First-principles data

| Compound | Space group | Case | measured | Method | Remark | Result |
|---|---|---|---|---|---|---|
| ordered ZrNiGe₁.₅Si₀.₅ | Pm | - | - | MACE-MPA-0 (machine-learned potential) | - | B0 118 GPa |
| ZrWSi4 | F222 | - | - | PET-OMat-S (machine-learned potential) | - | V/N 15.0 Å3/atom |
| ordered Zr₀.₅Ti₀.₅TaSi₂ | Pmm2 | uniaxial strain ε = +1.5% along [010] | - | DFT (PBE) | - | lattice parameter a 3.598 angstrom; b 7.744 angstrom; c 4.672 angstrom; density 7.822 g/cm^3; average nearest-neighbor distance 2.646 angstrom; d_min(Zr–first shell) 2.690 angstrom |
| Cu3PS4 | Pmn21 | - | - | DFT (r2SCAN) | doubtful | direction-averaged hole mass mh (harmonic mean) 0.745 m₀ |
| ZrSiO4 | P2 | on the lattice of TiSiO4 | unstrained ZrSiO4 (body-centred tetragonal, I41/amd): band gap 6.5 eV (approximate) | hybrid DFT (HSE06) | - | calculated band gap 6.62 eV |
| BaCa₂Sb₂ | Cmc2₁ | - | - | DFT (PBE) | - | formation energy from the elements -1.05 eV per atom |
| bronze-phase titania | - | uniaxial strain ε = +2.4% along [010] | TiO2 (TiO2 (B), C2/m): band gap 3.0 eV (n-type) | GFN1-xTB (tight binding) | - | calculated band gap 2.06 eV |
| In₈N₅P₃ | P3m1 | (0001) plane strained biaxially by +3% | - | DFT (PBE) | - | strain-induced change in total energy 14.57 meV atom⁻¹; average in-plane stress (σxx + σyy)/2 (tensile > 0) 3.898 GPa |
| BiSn | Fm3̄m | - | - | rSCAN | doubtful | N(E) within ~0.2 eV of EF 0.518 states/eV per atom; average electron speed at the Fermi level 13.60 10⁵ m/s |
| MoN₂Ti | P3̄m1 | - | - | SevenNet-l3i5 (machine-learned potential) | - | formation energy from the elements -0.97 eV per atom |
| ordered Mg₀.₅Zn₀.₅O | Cm | - | Mg0.5Zn0.5O (alloy): band gap 4.5 eV (film, metastable solid solution) | DFT (PBE) | - | calculated band gap 1.92 eV |
| AlInO₃ | P6₃/mmc | (0001) plane strained biaxially by +0.75% | - | DFT (r2SCAN) | - | lattice parameter a 3.277 angstrom; c 11.81 angstrom; density 5.739 g/cm^3; average nearest-neighbor distance 1.937 angstrom; d_min(O–first shell) 1.871 angstrom; distance from oxygen to the furthest atom in its first coordination sphere 1.892 angstrom |
| ZnTe | F-43m | at 2 GPa | ZnTe (zinc blende, F-43m) at ambient pressure: highest zone-centre phonon 177 cm⁻¹ (single crystal, 300 K, off-resonance Raman) | DFT (PBE) | without LO-TO splitting | highest optical phonon frequency at Γ 182 cm-1 |
| C₄Ge₂PbSi₅ | Pmm2 | - | - | GFN1-xTB (tight binding) | - | softest optical mode frequency at q = 0 (negative if unstable) 66.80 cm-1 |
| CuSbF4 | Cmmm | at 8 GPa | - | DFT (PBE) | doubtful | N(E) within ~0.2 eV of EF 0.394 states/eV per atom |
| Li₆S₈SiW | P4̄2m | - | - | PET-MAD-S 1.6 (machine-learned potential) | - | elastic modulus C11 27.31 GPa; elastic modulus C12 2.03 GPa; elastic modulus C13 2.60 GPa; elastic modulus C33 27.28 GPa; elastic modulus C44 2.74 GPa |
| TiTaW2Co12 | Amm2 | -1.5% biaxial strain in the (001) plane | - | DFT (LDA) | - | N(E) within ~0.4 eV of EF 0.950 states/eV per atom |
| AlB2-type NbB2 | P6/mmm | - | - | DFT (r2SCAN) | - | V/N 9.2 Å3/atom |
| AsCeCrS | P4/nmm | - | - | PET-OMat-S (machine-learned potential) | - | G_Hill 30.95 GPa; Young's modulus E in the Hill approximation 73.81 GPa; isotropic Poisson ratio (VRH) 0.193; polycrystalline longitudinal elastic wave velocity vl 3.667 km s⁻¹; transverse elastic wave velocity in the polycrystal 2.263 km s⁻¹; elastic-constant Debye temperature TD 271.3 K |
| SnSi5 | I-4m2 | - | - | DFT (r2SCAN) | - | V/N 22.2 Å3/atom |
| Ni₃RuSi₄ | Pm | - | - | MACE-MPA-0 (machine-learned potential) | without LO-TO splitting | highest optical phonon frequency at Γ 384 cm-1 |
| As₂Cu₂Sr | P3̄m1 | - | - | PBEsol+D3(BJ) | - | N(E) within ~0.2 eV of EF 0.669 states/eV per atom |
| HfReV | Imma | [001], [100] shear strain component = +3% | - | DFT (PBEsol) | - | calculated band gap 0.00 eV |
| Mg5Zn2O7 | C2/m | +4.5% uniaxial strain along [010], other dimensions held | - | DFT (PBEsol) | - | direction-averaged hole mass mh (harmonic mean) 2.157 m₀; strain-induced change in total energy 13.86 meV atom⁻¹; tension-positive uniaxial stress 9.518 GPa |
| CdHgS₃Zn | Imm2 | [001], [100] shear strain component = +2.25% | - | DFT (PBE) | - | calculated band gap 0.56 eV |
| ordered In₀.₅Al₀.₅As₀.₅Sb₀.₅ | P3m1 | (101̄0) plane strained biaxially by +1.5% | - | PBE+rVV10L | without LO-TO splitting | highest optical phonon frequency at Γ 325 cm-1 |
| B2 cobalt aluminide | - | at p = 20 GPa | - | revPBE | - | V/N 10.7 Å3/atom |
| silicon carbide | R3̄m | - | SiC (24-layer polytype, R3m): volume 10.37 Å³/atom (diffraction) | DFT (r2SCAN) | - | V/N 10.9 Å3/atom |
| rock-salt lithium chloride | Fm3̄m | (110) plane strained biaxially by -2% | unstrained LiCl (Fm-3m): band gap 9.4 eV | PBE0 | - | calculated smallest valence-to-conduction band gap at the same k-point 8.768 eV |
| Pd2Te2SeS | P3m1 | P3m1 order with 12% unlike pairs | - | DFT (PBE) | doubtful: it includes the strain energy of another functional's geometry | total energy with respect to the P3m1 configuration with 50% unlike-atom pairs 19.18 meV atom⁻¹ |
| IrNi₂RuSi₄ | Pm | - | - | PET-OMat-S (machine-learned potential) | - | formation energy from the elements -0.54 eV per atom |
| ordered W₀.₅Mo₀.₅S₂ | - | 2D form, +1.5% in-plane uniaxial strain perpendicular to the shortest lattice vector | - | DFT (PBEsol) | - | lattice parameter a 3.138 angstrom; b 5.736 angstrom; average nearest-neighbor distance 2.402 angstrom; separation of the outermost nuclei along the surface normal 3.454 angstrom; d_min(Mo–first shell) 2.373 angstrom; distance from molybdenum to the furthest atom in its first coordination sphere 2.763 angstrom |